Relaxed structures from a DFT study of interstitial Ni in As2Se3 (C2/m)

They can include metastable forms and reference structures, such as a clean host or a free molecule. Learned potentials proposed many of the starting structures, and made any amorphous part.

A periodic cell (20 As, 1 Ni and 30 Se atoms, charge +2, net moment 2 μB), relaxed in HSE06:
51
Lattice="-0.8078 0 9.4708 6.8407 -9.333 0.0162 6.8407 9.333 0.0162" pbc="T T T"
Se 5.035 -5.604 0.289
Se 5.035 -1.86 0.29
Se 11.824 0.033 0.291
Se 4.983 1.836 0.274
Se 4.95 5.6 0.479
As 9.43 -3.73 1.127
As 2.771 -1.918 1.255
As 9.465 0.113 1.343
As 2.622 1.757 1.327
As 9.612 3.79 1.27
Se 7.106 -0.025 2.748
Se 7.086 3.866 2.732
Se 7.086 7.334 2.734
Se 7.108 -7.442 2.751
Se 7.068 -3.733 2.895
Ni 5.068 5.598 3.033
Se 3.561 -3.734 3.154
Se 10.348 -1.801 3.19
Se 3.333 0.01 3.239
Se 3.508 3.664 3.179
Se 10.17 1.854 3.259
As 1.091 0.006 4.051
As 7.927 1.861 4.066
As 8.216 5.6 4.123
As 8.163 -5.507 4.182
As 8.162 -1.958 4.178
As 4.857 -5.603 5.392
As 4.858 -1.864 5.394
As 11.654 0.003 5.414
As 4.813 1.864 5.4
As 4.833 5.6 5.497
Se 9.388 -3.731 6.154
Se 2.632 -1.881 6.271
Se 9.473 3.747 6.287
Se 9.44 -0.021 6.372
Se 2.599 1.887 6.355
Se 5.816 -3.734 6.724
Se 5.818 3.734 6.716
Se 5.818 7.466 6.716
Se 5.773 -7.477 6.768
Se 5.772 0.009 6.772
As 3.35 -3.733 8.054
As 10.142 -1.709 8.214
As 3.378 -0.036 8.19
As 10.218 1.902 8.206
As 3.3 3.577 8.2
Se 7.851 -5.636 9.136
Se 7.852 -1.833 9.133
Se 1.031 -0.047 9.188
Se 7.873 1.912 9.202
Se 7.92 5.598 9.154

A periodic cell (20 As, 1 Ni and 30 Se atoms, charge +1, net moment 1 μB), relaxed in HSE06:
51
Lattice="-0.8078 0 9.4708 6.8407 -9.333 0.0162 6.8407 9.333 0.0162" pbc="T T T"
Se 5.071 5.643 0.196
Se 4.902 -5.561 0.342
Se 11.822 0.065 0.265
Se 4.987 1.842 0.269
Se 4.894 -1.887 0.39
As 9.615 -3.658 1.128
As 9.502 0.073 1.21
As 2.677 1.806 1.2
As 9.46 3.71 1.343
As 2.69 -1.934 1.351
Se 7.136 -7.376 2.783
Se 7.165 -3.735 2.799
Se 7.09 -0.051 2.767
Se 7.025 3.736 2.807
Se 6.971 7.482 2.966
Se 10.284 -1.804 3.071
Se 10.242 1.893 3.126
Se 3.38 -3.731 3.152
Se 3.403 -0.023 3.152
Se 3.542 3.659 3.305
As 8.121 -1.866 4.116
As 1.247 0.072 4.141
As 8.048 1.84 4.067
As 8.078 -5.569 4.153
As 8.049 5.562 4.176
Ni 5.184 7.25 4.628
As 4.626 5.006 5.057
As 4.817 -1.89 5.446
As 4.812 1.637 5.414
As 4.898 -5.498 5.508
As 11.836 0.274 5.513
Se 9.487 -3.767 6.249
Se 2.561 -1.85 6.266
Se 9.555 0.083 6.258
Se 2.593 1.81 6.324
Se 9.451 3.795 6.275
Se 5.811 3.507 6.614
Se 5.787 -3.656 6.836
Se 5.901 7.801 6.82
Se 5.769 -0.116 6.858
Se 5.822 -7.186 6.981
As 10.364 -1.788 8.03
As 3.39 3.701 8.139
As 3.231 -3.756 8.187
As 3.294 -0.022 8.159
As 10.165 1.933 8.185
Se 7.945 -5.587 9.091
Se 7.944 -1.889 9.109
Se 7.824 1.894 9.135
Se 1.002 0.072 9.185
Se 7.815 5.605 9.161

A periodic cell (20 As, 1 Ni and 30 Se atoms), relaxed in HSE06 with forces of up to 0.11 eV/Å left:
51
Lattice="-0.8078 0 9.4708 6.8407 -9.333 0.0162 6.8407 9.333 0.0162" pbc="T T T"
Se 11.867 0.042 0.213
Se 5.101 5.679 0.172
Se 4.917 -5.583 0.339
Se 4.997 1.846 0.284
Se 4.907 -1.883 0.422
As 9.634 -3.634 1.143
As 9.515 0.027 1.141
As 2.69 1.835 1.175
As 9.484 3.666 1.333
As 2.693 -1.952 1.403
Se 7.121 -7.376 2.799
Se 7.16 -3.735 2.784
Se 7.11 -0.028 2.775
Se 7.026 3.739 2.83
Se 6.993 7.493 2.936
Se 3.379 -3.726 3.138
Se 10.311 -1.825 3.128
Se 3.419 -0.008 3.163
Se 10.268 1.932 3.174
Se 3.533 3.681 3.348
As 8.11 -1.862 4.108
As 1.253 0.068 4.13
As 8.073 1.853 4.097
As 8.061 -5.56 4.161
As 8.029 5.59 4.169
Ni 5.209 7.218 4.561
As 4.562 5.132 5.062
As 11.739 0.065 5.344
As 4.825 1.702 5.428
As 4.917 -5.505 5.534
As 4.843 -1.866 5.483
Se 9.513 0.078 6.224
Se 9.41 -3.802 6.309
Se 2.578 -1.839 6.283
Se 2.6 1.823 6.338
Se 9.459 3.815 6.293
Se 5.791 3.587 6.615
Se 5.829 7.673 6.781
Se 5.788 -3.637 6.877
Se 5.781 -0.074 6.873
Se 5.792 -7.215 6.955
As 10.424 -1.821 7.989
As 10.235 1.892 8.103
As 3.374 3.715 8.093
As 3.232 -3.763 8.223
As 3.299 -0.017 8.198
Se 7.938 -5.554 9.092
Se 7.831 1.848 9.128
Se 7.859 -1.884 9.195
Se 0.993 0.097 9.174
Se 7.811 5.606 9.179

A periodic cell (20 As, 1 Ni and 30 Se atoms, charge +2), relaxed in HSE06:
51
Lattice="-0.8078 0 9.4708 6.8407 -9.333 0.0162 6.8407 9.333 0.0162" pbc="T T T"
Se 5.066 -5.66 0.224
Se 11.861 -0.054 0.244
Se 5.065 1.909 0.222
Se 5.022 5.639 0.228
Se 5.012 -1.878 0.417
As 9.529 -3.676 1.083
As 9.524 -0.071 1.079
As 2.743 1.838 1.168
As 9.585 3.744 1.191
As 2.815 -1.877 1.436
Se 7.212 -7.419 2.786
Se 7.106 -3.766 2.849
Se 7.106 0.013 2.849
Se 7.213 3.665 2.785
Se 10.259 -1.875 3.047
Se 7.04 7.455 2.989
Se 3.499 -3.716 3.174
Se 3.501 -0.039 3.176
Se 10.445 1.819 3.408
Se 3.604 3.76 3.392
As 8.073 -1.877 4.125
As 1.308 0.038 4.142
As 8.093 -5.553 4.195
As 8.095 1.799 4.196
As 8.146 5.54 4.158
Ni 5.072 7.454 4.671
As 4.432 5.274 5.142
As 11.277 0.305 5.157
As 4.848 -5.506 5.359
As 4.848 1.751 5.357
As 4.85 -1.876 5.464
Se 9.255 -3.786 6.322
Se 9.259 0.034 6.323
Se 2.643 1.794 6.322
Se 9.484 3.787 6.336
Se 2.618 -1.876 6.353
Se 5.785 -7.529 6.484
Se 5.785 3.775 6.483
Se 5.792 -3.721 6.837
Se 5.794 -0.034 6.836
Se 5.894 7.456 6.848
As 10.573 -1.876 8.015
As 10.207 1.892 8.102
As 3.368 3.686 8.088
As 3.388 -3.743 8.173
As 3.385 -0.013 8.167
Se 7.918 -5.651 9.044
Se 7.917 1.896 9.043
Se 7.815 -1.877 9.159
Se 1.059 0.081 9.217
Se 7.899 5.497 9.238

A periodic cell (20 As, 1 Ni and 30 Se atoms, charge +2), relaxed in HSE06:
51
Lattice="-0.8078 0 9.4708 6.8407 -9.333 0.0162 6.8407 9.333 0.0162" pbc="T T T"
Se 5.041 -5.643 0.24
Se 11.858 -0.036 0.243
Se 5.04 1.894 0.238
Se 5.019 5.619 0.229
Se 4.983 -1.877 0.412
As 9.528 -3.677 1.088
As 9.524 -0.072 1.085
As 2.713 1.837 1.15
As 9.556 3.745 1.171
As 2.804 -1.875 1.452
Se 7.185 -7.416 2.804
Se 7.113 -3.77 2.844
Se 7.113 0.017 2.843
Se 7.185 3.663 2.805
Se 10.257 -1.876 3.033
Se 7.02 7.455 2.994
Se 3.475 -3.72 3.168
Se 3.476 -0.034 3.168
Se 10.431 1.867 3.377
Se 3.589 3.711 3.362
As 8.088 -1.877 4.114
As 8.099 -5.561 4.191
As 1.293 0.041 4.151
As 8.1 1.808 4.191
As 8.133 5.538 4.168
Ni 5.118 7.455 4.685
As 11.333 0.403 5.126
As 4.49 5.177 5.11
As 4.857 -5.464 5.388
As 4.858 1.71 5.388
As 4.837 -1.877 5.468
Se 9.335 -3.777 6.293
Se 2.601 -1.875 6.347
Se 9.338 0.026 6.296
Se 2.635 1.789 6.311
Se 9.476 3.792 6.324
Se 5.795 -7.451 6.52
Se 5.795 3.696 6.52
Se 5.796 -3.693 6.854
Se 5.796 -0.062 6.853
Se 5.933 7.455 6.901
As 10.611 -1.877 8.005
As 10.209 1.894 8.103
As 3.368 3.684 8.088
As 3.361 -3.747 8.173
As 3.36 -0.009 8.17
Se 7.908 -5.639 9.038
Se 7.908 1.884 9.038
Se 7.823 -1.877 9.162
Se 1.042 0.074 9.201
Se 7.883 5.503 9.22

A periodic cell (20 As, 1 Ni and 30 Se atoms, charge +4), relaxed in DD-RSH-CAM:
51
Lattice="-0.8078 0 9.4708 6.8407 -9.333 0.0162 6.8407 9.333 0.0162" pbc="T T T"
Se 4.987 1.825 0.225
Se 5.065 -5.656 0.284
Se 5.055 -1.865 0.276
Se 11.825 0.007 0.276
Se 4.942 5.583 0.47
As 9.404 -3.75 1.18
As 2.79 -1.899 1.295
As 2.553 1.765 1.319
As 9.61 3.775 1.286
As 9.414 0.121 1.359
Se 7.099 -7.47 2.665
Se 7.148 0.017 2.674
Se 7.125 3.872 2.688
Se 7.136 7.336 2.683
Se 7.074 -3.727 2.866
Ni 5.103 5.621 2.978
Se 3.554 -3.733 3.141
Se 10.311 -1.769 3.112
Se 3.47 3.682 3.112
Se 3.309 0.019 3.267
Se 10.165 1.879 3.275
As 1.045 0.012 4.039
As 7.902 1.875 4.056
As 8.213 5.596 4.13
As 8.133 -5.497 4.178
As 8.168 -1.98 4.2
As 4.915 -5.616 5.445
As 4.908 -1.86 5.428
As 11.673 0.014 5.43
As 4.831 1.861 5.413
As 4.836 5.621 5.466
Se 9.355 -3.744 6.062
Se 2.667 -1.914 6.276
Se 9.507 3.723 6.294
Se 9.449 -0.039 6.356
Se 2.599 1.873 6.359
Se 5.799 3.763 6.717
Se 5.803 7.449 6.735
Se 5.83 -3.737 6.809
Se 5.773 0.02 6.82
Se 5.768 -7.515 6.852
As 3.388 -3.738 8.094
As 10.134 -1.701 8.229
As 3.379 -0.034 8.178
As 10.213 1.893 8.202
As 3.29 3.553 8.185
Se 7.818 -5.646 9.171
Se 7.849 -1.778 9.192
Se 1.029 -0.07 9.187
Se 7.856 1.951 9.203
Se 7.921 5.633 9.231

A periodic cell (20 As, 1 Ni and 30 Se atoms, charge +4), relaxed in DD-RSH-CAM:
51
Lattice="-0.8078 0 9.4708 6.8407 -9.333 0.0162 6.8407 9.333 0.0162" pbc="T T T"
Se 4.989 1.836 0.231
Se 5.071 -5.62 0.272
Se 5.07 -1.855 0.269
Se 11.822 0.021 0.264
Se 4.935 5.598 0.381
As 9.408 -3.733 1.151
As 2.794 -1.906 1.265
As 2.562 1.76 1.332
As 9.631 3.777 1.281
As 9.402 0.106 1.358
Se 7.109 -7.484 2.678
Se 7.122 0.013 2.691
Se 7.142 3.86 2.691
Se 7.148 7.337 2.685
Se 7.091 -3.732 2.853
Ni 5.111 5.604 2.966
Se 3.576 -3.728 3.132
Se 3.462 3.641 3.137
Se 10.31 -1.761 3.161
Se 3.317 -0.019 3.252
Se 10.162 1.889 3.258
As 1.057 -0.007 4.05
As 7.905 1.872 4.069
As 8.241 5.596 4.129
As 8.133 -5.513 4.176
As 8.149 -1.972 4.193
As 4.916 -5.606 5.435
As 4.909 -1.861 5.43
As 11.673 0.013 5.437
As 4.829 1.862 5.421
As 4.829 5.605 5.522
Se 9.353 -3.734 6.11
Se 2.661 -1.899 6.261
Se 2.592 1.854 6.338
Se 9.506 3.757 6.279
Se 9.44 0.009 6.356
Se 5.782 -7.49 6.838
Se 5.828 -3.729 6.812
Se 5.778 0.027 6.826
Se 5.785 3.749 6.776
Se 5.779 7.46 6.784
As 3.382 -3.733 8.081
As 10.12 -1.699 8.21
As 3.383 -0.031 8.174
As 10.225 1.888 8.196
As 3.28 3.559 8.184
Se 7.809 -5.66 9.188
Se 7.813 -1.799 9.183
Se 1.022 -0.073 9.187
Se 7.865 1.945 9.21
Se 7.912 5.608 9.205

A periodic cell (20 As, 1 Ni and 30 Se atoms, charge +3, net moment 1 μB), relaxed in DD-RSH-CAM:
51
Lattice="-0.8078 0 9.4708 6.8407 -9.333 0.0162 6.8407 9.333 0.0162" pbc="T T T"
Se 4.981 1.829 0.244
Se 5.071 -5.604 0.259
Se 5.064 -1.853 0.272
Se 11.815 0.03 0.272
Se 4.936 5.599 0.386
As 9.398 -3.731 1.14
As 2.794 -1.9 1.256
As 2.588 1.762 1.342
As 9.622 3.77 1.259
As 9.456 0.113 1.357
Se 7.113 -7.452 2.72
Se 7.117 -0.029 2.718
Se 7.146 3.855 2.722
Se 7.155 7.344 2.721
Se 7.076 -3.727 2.865
Ni 5.107 5.602 2.974
Se 3.602 -3.727 3.165
Se 10.319 -1.769 3.18
Se 3.337 0.001 3.24
Se 3.472 3.639 3.178
Se 10.176 1.863 3.263
As 1.094 0.008 4.065
As 7.927 1.852 4.079
As 8.13 -5.506 4.192
As 8.136 -1.94 4.181
As 8.268 5.6 4.151
As 4.888 -5.603 5.397
As 4.866 -1.862 5.39
As 11.648 -0.001 5.417
As 4.815 1.864 5.405
As 4.829 5.599 5.537
Se 9.365 -3.742 6.149
Se 2.629 -1.874 6.254
Se 9.423 -0.009 6.349
Se 2.586 1.861 6.342
Se 9.484 3.749 6.265
Se 5.764 -7.498 6.806
Se 5.82 -3.727 6.753
Se 5.754 0.016 6.809
Se 5.793 3.725 6.773
Se 5.782 7.472 6.78
As 3.377 -3.733 8.065
As 10.121 -1.714 8.195
As 3.378 -0.021 8.177
As 10.226 1.893 8.19
As 3.281 3.573 8.179
Se 7.811 -5.637 9.169
Se 7.824 -1.817 9.175
Se 1.03 -0.065 9.193
Se 7.869 1.916 9.21
Se 7.922 5.606 9.187

A periodic cell (20 As, 1 Ni and 30 Se atoms, charge +2, net moment 2 μB), relaxed in DD-RSH-CAM:
51
Lattice="-0.8078 0 9.4708 6.8407 -9.333 0.0162 6.8407 9.333 0.0162" pbc="T T T"
Se 5.058 -5.598 0.271
Se 5.058 -1.865 0.272
Se 11.816 0.028 0.292
Se 4.975 1.84 0.276
Se 4.949 5.6 0.402
As 9.418 -3.73 1.125
As 2.786 -1.912 1.256
As 9.453 0.107 1.343
As 2.61 1.763 1.328
As 9.627 3.783 1.27
Se 7.134 3.851 2.73
Se 7.135 7.347 2.731
Se 7.105 -7.452 2.757
Se 7.104 -0.015 2.755
Se 7.077 -3.733 2.86
Ni 5.105 5.598 2.991
Se 3.601 -3.734 3.16
Se 10.329 -1.779 3.201
Se 3.353 0.014 3.241
Se 3.489 3.642 3.19
Se 10.191 1.85 3.262
As 1.11 0.006 4.077
As 7.946 1.86 4.093
As 8.262 5.6 4.148
As 8.142 -5.513 4.183
As 8.141 -1.952 4.179
As 4.849 -5.6 5.374
As 4.85 -1.866 5.376
As 11.643 -0.002 5.413
As 4.803 1.869 5.399
As 4.834 5.6 5.545
Se 9.376 -3.732 6.177
Se 2.62 -1.879 6.261
Se 2.576 1.866 6.335
Se 9.461 3.745 6.278
Se 9.417 0 6.352
Se 5.811 -3.734 6.722
Se 5.766 -7.476 6.765
Se 5.766 0.009 6.769
Se 5.799 3.73 6.773
Se 5.799 7.471 6.773
As 3.36 -3.733 8.055
As 10.13 -1.712 8.202
As 3.38 -0.034 8.178
As 10.22 1.9 8.194
As 3.288 3.579 8.189
Se 7.827 -5.64 9.149
Se 7.827 -1.828 9.147
Se 1.027 -0.06 9.186
Se 7.868 1.926 9.199
Se 7.921 5.598 9.163

A periodic cell (20 As, 1 Ni and 30 Se atoms), relaxed in DD-RSH-CAM with forces of up to 0.14 eV/Å left:
51
Lattice="-0.8078 0 9.4708 6.8407 -9.333 0.0162 6.8407 9.333 0.0162" pbc="T T T"
Se 11.851 0.024 0.248
Se 5.068 5.634 0.196
Se 4.93 -5.575 0.321
Se 4.975 1.853 0.283
Se 4.935 -1.88 0.383
As 9.583 -3.684 1.137
As 9.506 0.034 1.168
As 2.656 1.857 1.222
As 2.692 -1.898 1.39
As 9.483 3.709 1.355
Se 7.144 -3.728 2.735
Se 7.114 -7.437 2.773
Se 7.114 -0.036 2.762
Se 7.069 3.739 2.825
Se 7.048 7.476 2.906
Se 10.306 -1.851 3.072
Se 3.43 -3.73 3.162
Se 3.445 -0.001 3.169
Se 10.298 1.877 3.192
Se 3.508 3.691 3.224
As 8.07 -5.571 4.089
As 8.108 -1.881 4.074
As 1.263 0.044 4.136
As 8.092 1.83 4.099
As 8.085 5.582 4.173
Ni 5.105 7.323 4.697
As 4.578 5.125 5.091
As 11.659 0.195 5.376
As 4.87 1.733 5.442
As 4.912 -5.515 5.514
As 4.829 -1.867 5.456
Se 9.397 -3.798 6.285
Se 2.568 -1.847 6.264
Se 9.45 0.058 6.278
Se 2.622 1.827 6.294
Se 9.46 3.78 6.286
Se 5.796 3.621 6.71
Se 5.863 7.746 6.814
Se 5.824 -7.253 6.931
Se 5.783 -3.655 6.865
Se 5.789 -0.073 6.862
As 10.419 -1.825 8.022
As 10.201 1.903 8.14
As 3.367 3.708 8.097
As 3.264 -3.742 8.213
As 3.31 -0.013 8.195
Se 7.884 -5.605 9.085
Se 7.893 -1.878 9.146
Se 7.837 1.881 9.132
Se 1.006 0.044 9.195
Se 7.829 5.596 9.219

A periodic cell (20 As, 1 Ni and 30 Se atoms, charge +2), relaxed in DD-RSH-CAM:
51
Lattice="-0.8078 0 9.4708 6.8407 -9.333 0.0162 6.8407 9.333 0.0162" pbc="T T T"
Se 11.846 -0.025 0.249
Se 5.039 1.887 0.249
Se 5.007 5.608 0.234
Se 5.041 -5.638 0.252
Se 5.008 -1.877 0.393
As 9.503 -3.688 1.094
As 9.499 -0.06 1.091
As 2.702 1.826 1.177
As 9.545 3.757 1.198
As 2.805 -1.877 1.411
Se 7.193 -7.425 2.794
Se 7.119 -3.768 2.848
Se 7.118 0.016 2.848
Se 7.194 3.67 2.795
Se 10.25 -1.876 3.019
Se 7.065 7.455 2.958
Se 3.503 -3.723 3.173
Se 3.504 -0.032 3.175
Se 10.429 1.89 3.373
Se 3.587 3.689 3.359
As 8.094 -1.877 4.14
As 8.093 -5.57 4.196
As 1.316 0.036 4.155
As 8.095 1.816 4.197
As 8.156 5.542 4.172
Ni 5.111 7.454 4.696
As 11.333 0.437 5.123
As 4.489 5.142 5.107
As 4.839 -5.453 5.363
As 4.839 -1.876 5.447
As 4.838 1.698 5.363
Se 9.332 -3.782 6.281
Se 2.602 -1.876 6.338
Se 9.335 0.029 6.282
Se 2.624 1.786 6.312
Se 9.466 3.795 6.326
Se 5.79 -7.427 6.528
Se 5.788 3.673 6.527
Se 5.788 -3.694 6.85
Se 5.789 -0.06 6.848
Se 5.927 7.457 6.917
As 10.591 -1.876 7.995
As 10.215 1.895 8.123
As 3.374 3.683 8.107
As 3.382 -3.745 8.164
As 3.38 -0.011 8.159
Se 7.901 -5.654 9.041
Se 7.9 1.898 9.041
Se 7.8 -1.877 9.167
Se 1.052 0.05 9.212
Se 7.892 5.528 9.231

A periodic cell (20 As, 1 Ni and 30 Se atoms, charge +2, net moment 2 μB), relaxed in DD-RSH-CAM:
51
Lattice="-0.8078 0 9.4708 6.8407 -9.333 0.0162 6.8407 9.333 0.0162" pbc="T T T"
Se 5.014 5.58 0.237
Se 5.015 -5.615 0.266
Se 11.854 0.001 0.252
Se 5.014 1.865 0.263
Se 4.975 -1.877 0.393
As 9.499 -3.694 1.094
As 9.496 -0.057 1.093
As 2.671 1.819 1.156
As 9.514 3.764 1.178
As 2.78 -1.875 1.394
Se 7.155 -7.406 2.819
Se 7.155 3.653 2.821
Se 7.122 -3.775 2.862
Se 7.123 0.022 2.861
Se 10.242 -1.877 3.017
Se 7.054 7.455 2.959
Se 3.478 -3.722 3.145
Se 3.478 -0.032 3.146
Se 10.415 1.936 3.342
Se 3.574 3.641 3.328
As 8.106 -1.877 4.142
As 8.108 -5.581 4.205
As 1.315 0.057 4.163
As 8.109 1.827 4.204
As 8.156 5.522 4.182
Ni 5.219 7.456 4.681
As 11.412 0.554 5.083
As 4.568 5.026 5.068
As 4.838 -5.408 5.381
As 4.837 1.654 5.381
As 4.829 -1.877 5.467
Se 9.437 -3.771 6.251
Se 2.574 -1.876 6.316
Se 9.441 0.019 6.254
Se 2.608 1.776 6.3
Se 9.449 3.803 6.313
Se 5.807 -7.333 6.576
Se 5.806 3.579 6.576
Se 5.777 -3.677 6.877
Se 5.777 -0.077 6.876
Se 5.965 7.456 6.99
As 10.622 -1.876 7.983
As 10.221 1.886 8.138
As 3.38 3.692 8.122
As 3.336 -3.747 8.164
As 3.335 -0.009 8.162
Se 7.89 -5.635 9.023
Se 7.891 1.88 9.024
Se 7.796 -1.878 9.179
Se 1.005 0.057 9.189
Se 7.846 5.521 9.208

A periodic cell (20 As and 30 Se atoms), relaxed in HSE06:
50
Lattice="-0.8078 0 9.4708 6.8407 -9.333 0.0162 6.8407 9.333 0.0162" pbc="T T T"
Se 5.024 1.92 0.24
Se 5.004 -5.661 0.334
Se 5.003 -1.806 0.337
Se 11.859 -0.055 0.259
Se 4.918 5.599 0.361
As 2.728 -1.874 1.314
As 9.57 3.744 1.323
As 9.526 -3.731 1.44
As 9.368 0.031 1.395
As 2.499 1.835 1.391
Se 7.139 -7.539 2.675
Se 7.149 0.056 2.684
Se 7.061 3.774 2.696
Se 7.058 7.411 2.69
Se 7.11 -3.717 2.964
Se 3.431 -3.737 3.167
Se 10.311 -1.855 3.199
Se 3.467 3.73 3.192
Se 3.375 -0.062 3.25
Se 10.228 1.92 3.26
As 1.124 -0.053 4.03
As 8.032 5.597 4.045
As 7.985 1.917 4.055
As 8.203 -5.47 4.319
As 8.181 -1.921 4.272
As 4.727 5.596 5.288
As 4.817 -5.609 5.423
As 4.815 -1.86 5.42
As 11.599 -0.007 5.444
As 4.757 1.87 5.425
Se 9.244 -3.726 6.062
Se 2.598 -1.904 6.322
Se 9.388 0.012 6.311
Se 2.546 1.855 6.296
Se 9.439 3.768 6.337
Se 5.775 -7.482 6.748
Se 5.818 -3.734 6.728
Se 5.776 0.012 6.745
Se 5.674 3.798 6.703
Se 5.674 7.394 6.705
As 3.277 -3.73 8.064
As 10.095 -1.779 8.3
As 3.351 0.02 8.265
As 10.189 1.85 8.272
As 3.249 3.633 8.279
Se 7.9 5.597 9.143
Se 1.022 -0.011 9.193
Se 7.862 1.872 9.205
Se 7.787 -5.644 9.31
Se 7.791 -1.826 9.306

A periodic cell (20 As and 30 Se atoms), relaxed in DD-RSH-CAM:
50
Lattice="-0.8078 0 9.4708 6.8407 -9.333 0.0162 6.8407 9.333 0.0162" pbc="T T T"
Se 5.001 -5.6 0.282
Se 4.982 -1.879 0.316
Se 11.878 0.012 0.275
Se 5.003 1.849 0.303
Se 5.038 5.602 0.274
As 9.578 -3.753 1.34
As 2.697 -1.877 1.344
As 9.562 0.009 1.332
As 2.704 1.847 1.321
As 9.534 3.733 1.341
Se 7.111 -7.464 2.745
Se 7.154 -3.731 2.743
Se 7.166 -0.013 2.745
Se 7.124 3.728 2.76
Se 7.094 7.464 2.769
Se 3.461 -3.715 3.19
Se 3.445 -0.013 3.187
Se 10.333 1.884 3.232
Se 3.477 3.705 3.217
Se 10.349 -1.877 3.257
As 8.089 -5.604 4.101
As 8.121 -1.872 4.117
As 1.221 -0.003 4.091
As 8.114 1.864 4.114
As 8.085 5.597 4.122
As 4.792 -5.591 5.412
As 4.815 -1.866 5.434
As 11.607 -0.006 5.39
As 4.815 1.853 5.422
As 4.778 5.591 5.378
Se 9.407 -3.748 6.315
Se 2.577 -1.857 6.279
Se 9.39 -0.011 6.296
Se 2.586 1.864 6.296
Se 9.403 3.745 6.284
Se 5.768 3.725 6.748
Se 5.761 7.464 6.72
Se 5.738 -7.464 6.759
Se 5.761 -3.732 6.786
Se 5.78 -0.008 6.791
As 3.308 -3.739 8.185
As 10.185 -1.879 8.182
As 3.32 -0.003 8.187
As 10.188 1.849 8.19
As 3.347 3.728 8.171
Se 7.89 -5.577 9.227
Se 7.895 -1.869 9.239
Se 1.028 0.011 9.192
Se 7.868 1.835 9.248
Se 7.857 5.577 9.216

A periodic cell (20 As, 1 Ni and 30 Se atoms, charge +1, net moment 1 μB), relaxed in HSE06:
51
Lattice="-0.8078 0 9.4708 6.8407 -9.333 0.0162 6.8407 9.333 0.0162" pbc="T T T"
Se 5.085 5.641 0.202
Se 4.89 -5.545 0.341
Se 11.829 0.078 0.258
Se 4.989 1.814 0.27
Se 4.847 -1.891 0.395
As 9.62 -3.671 1.109
As 9.491 0.074 1.205
As 2.663 1.79 1.22
As 2.632 -1.921 1.346
As 9.443 3.721 1.354
Se 7.097 -0.052 2.744
Se 7.135 -7.374 2.793
Se 7.165 -3.744 2.797
Se 7.028 3.733 2.836
Se 6.958 7.491 3
Se 3.372 -3.726 3.129
Se 10.294 -1.811 3.062
Se 3.389 -0.027 3.11
Se 10.252 1.903 3.121
Se 3.564 3.643 3.299
As 8.131 -1.868 4.088
As 1.244 0.066 4.149
As 8.057 1.837 4.063
As 8.1 -5.566 4.152
As 8.07 5.577 4.205
Ni 5.149 7.253 4.664
As 4.673 4.974 5.044
As 4.844 1.622 5.435
As 4.89 -5.487 5.501
As 4.832 -1.891 5.454
As 11.843 0.274 5.528
Se 9.535 -3.779 6.227
Se 2.564 -1.845 6.224
Se 9.56 0.086 6.269
Se 2.612 1.817 6.315
Se 9.437 3.791 6.252
Se 5.842 3.484 6.613
Se 5.777 -3.656 6.845
Se 5.923 7.82 6.839
Se 5.766 -0.132 6.895
Se 5.811 -7.165 6.978
As 10.384 -1.764 8.045
As 3.396 3.706 8.137
As 3.198 -3.762 8.198
As 3.288 -0.005 8.17
As 10.155 1.936 8.186
Se 7.952 -5.569 9.064
Se 7.949 -1.884 9.109
Se 7.807 1.878 9.131
Se 7.779 5.593 9.148
Se 0.975 0.086 9.179

A periodic cell (20 As, 1 Ni and 30 Se atoms), relaxed in HSE06 with forces of up to 0.13 eV/Å left:
51
Lattice="-0.8078 0 9.4708 6.8407 -9.333 0.0162 6.8407 9.333 0.0162" pbc="T T T"
Se 11.863 0.081 0.22
Se 4.901 -5.546 0.307
Se 4.883 1.859 0.33
Se 5.032 5.657 0.27
Se 4.794 -1.861 0.412
As 9.51 0.057 1.145
As 9.549 -3.671 1.151
As 2.545 1.867 1.201
As 9.452 3.666 1.317
As 2.595 -1.891 1.381
Se 7.107 -0.044 2.745
Se 7.009 -7.381 2.804
Se 7.08 -3.664 2.757
Se 7.055 3.709 2.842
Se 3.41 3.721 3.002
Se 3.371 -3.67 3.125
Se 10.296 -1.855 3.065
Se 3.31 0.042 3.098
Se 10.278 1.908 3.122
Se 6.892 7.464 3.091
As 8.081 -5.526 4.028
As 8.117 -1.859 4.068
As 8.09 1.829 4.062
As 1.179 0.105 4.16
As 8.085 5.564 4.224
Ni 5.044 7.029 4.761
As 4.865 4.681 5.077
As 4.913 -5.489 5.49
As 4.842 -1.839 5.469
As 11.876 0.078 5.487
As 5.049 1.754 5.62
Se 9.744 -3.769 6.136
Se 2.561 -1.804 6.218
Se 9.597 0.048 6.236
Se 9.467 3.794 6.24
Se 2.739 1.881 6.273
Se 5.783 -3.631 6.822
Se 5.958 7.715 6.865
Se 5.785 -7.168 6.98
Se 5.822 -0.168 6.956
Se 5.975 3.526 6.984
As 10.383 -1.806 8.057
As 10.242 1.923 8.107
As 3.19 -3.737 8.198
As 3.221 0.029 8.186
As 3.38 3.744 8.161
Se 7.895 -5.509 9.023
Se 7.943 -1.819 9.043
Se 0.934 0.081 9.094
Se 7.809 1.865 9.149
Se 7.784 5.579 9.144

A periodic cell (20 As, 1 Ni and 30 Se atoms, net moment 2 μB), relaxed in HSE06:
51
Lattice="-0.8078 0 9.4708 6.8407 -9.333 0.0162 6.8407 9.333 0.0162" pbc="T T T"
Se 11.864 0.082 0.234
Se 4.915 -5.545 0.294
Se 4.873 1.85 0.34
Se 5.026 5.643 0.273
Se 4.792 -1.867 0.397
As 9.537 -3.703 1.145
As 9.518 0.024 1.17
As 2.547 1.874 1.2
As 9.461 3.684 1.337
As 2.591 -1.88 1.373
Se 7.075 -3.653 2.736
Se 7.126 -0.049 2.746
Se 6.989 -7.397 2.794
Se 7.081 3.713 2.819
Se 3.379 3.716 2.959
Se 3.37 -3.65 3.12
Se 10.303 -1.877 3.084
Se 3.304 0.057 3.078
Se 10.289 1.904 3.14
Se 6.897 7.478 3.07
As 8.071 -5.529 4.004
As 8.118 -1.875 4.071
As 1.167 0.115 4.146
As 8.101 1.833 4.069
As 8.078 5.574 4.216
Ni 5.077 7.025 4.77
As 4.91 4.685 5.114
As 4.878 -5.489 5.465
As 4.842 -1.838 5.471
As 11.856 0.173 5.535
As 5.077 1.777 5.632
Se 9.763 -3.786 6.153
Se 2.563 -1.801 6.214
Se 9.445 3.787 6.235
Se 9.569 0.042 6.255
Se 2.76 1.889 6.259
Se 5.775 -3.655 6.816
Se 5.788 -7.202 6.942
Se 5.957 7.758 6.86
Se 5.836 -0.174 6.955
Se 5.989 3.539 7.024
As 10.384 -1.818 8.068
As 10.192 1.911 8.147
As 3.186 -3.738 8.194
As 3.209 0.026 8.175
As 3.382 3.742 8.15
Se 7.892 -5.505 9.006
Se 7.946 -1.81 9.042
Se 0.931 0.072 9.073
Se 7.826 1.856 9.17
Se 7.781 5.564 9.159
